Compound  Space group  Case  Theory  Remark  Result  measured
Al3AuCo  P3m1  under uniaxial strain of +1% in the [0001] direction  DFT-LDA  -  a-axis length 4.082 Å; c lattice constant 5.126 Å; crystallographic density Dx 7.561 g/cm3; mean nearest-neighbor separation 2.457 Å; smallest first-neighbour distance of gold 2.539 Å; first-shell Au bond distance (max.) 2.856 Å  -
C4HfMgOs2  P4mm  -  r²SCAN  doubtful: it includes the strain energy of another functional's geometry  formation energy from the elements 0.3 eV atom⁻¹  -
L12-ordered Au3Cu  -  -  EAM (force field)  -  bulk modulus B 157 GPa  -
CdSe2Sn  P-4m2  -  GGA-PBEsol  -  computed electronic band gap 0.2 eV  -
Ta2WTiO8  Pm  -  PW91  -  electronic density of states near the Fermi level (within about 0.4 eV) 0.478 states/eV per atom  -
N2RuTa  P-6  -  GGA-PBE  -  electronic density of states near the Fermi level (within about 0.4 eV) 0.657 states/eV per atom  -
CHf5N5Ta  P3m1  at 8 GPa  MACE-MPA-0 (machine-learned potential)  -  cell volume per atom 11 Å^3/atom  -
S6SnTaV  -  ultrathin sheet  HSE  -  magnetization M 0.2 μB/atom  -
double perovskite Ba2MnMoO6  Fm-3m  -  DFT-LDA  -  electronic density of states near the Fermi level (within about 0.2 eV) 0.285 states/eV per atom; spin polarization near the Fermi level 19.86 %; largest local magnetic moment (spin contribution) 4.067 μ_B  ordered moment = 4.04 μB (cubic rock-salt-ordered double perovskite, powder, for Mn, neutron diffraction)
Hf2ZrNbN4  Cmmm  -4.5% uniaxial strain along [001], other dimensions held  r²SCAN  doubtful  strain-induced change in total energy 39.63 meV atom⁻¹  -
InN4Sc2Y  I-4m2  -  MACE-MPA-0 (machine-learned potential)  -  cell volume per atom 13 Å^3/atom  -
InGaPAs  P3m1  +2.25% uniaxial strain along [0001]  GGA-PBEsol  -  strain-induced change in total energy 4.716 meV atom⁻¹; uniaxial stress (tension positive) 2.854 GPa  -
SiGe  P-6m2  +0.8% biaxial strain in the (0001) plane  Tersoff (force field)  -  strain-induced change in total energy 1.683 meV atom⁻¹; mean biaxial stress (tension positive) 1.565 GPa  -
O6Pb2SnTi  R3m  biaxially strained by +1% in the (0001) plane  GGA-PBE  -  lowest zone-center optical phonon frequency (negative if imaginary) -87.70 1/cm; ⟨ε∞⟩ 6.644; isotropically averaged refractive index n(λ → ∞) 2.578; extraordinary minus ordinary refractive index -0.050  -
F6SiTl2  Fm-3m  -  rev-vdW-DF2  -  cell volume per atom 17 Å^3/atom  -
ordered HgS0.5Se0.5  P3m1  using the Cd2SSe cell parameters  GGA-PBEsol  without LO-TO splitting  maximum zone-center phonon frequency (no LO-TO splitting) 255 1/cm  -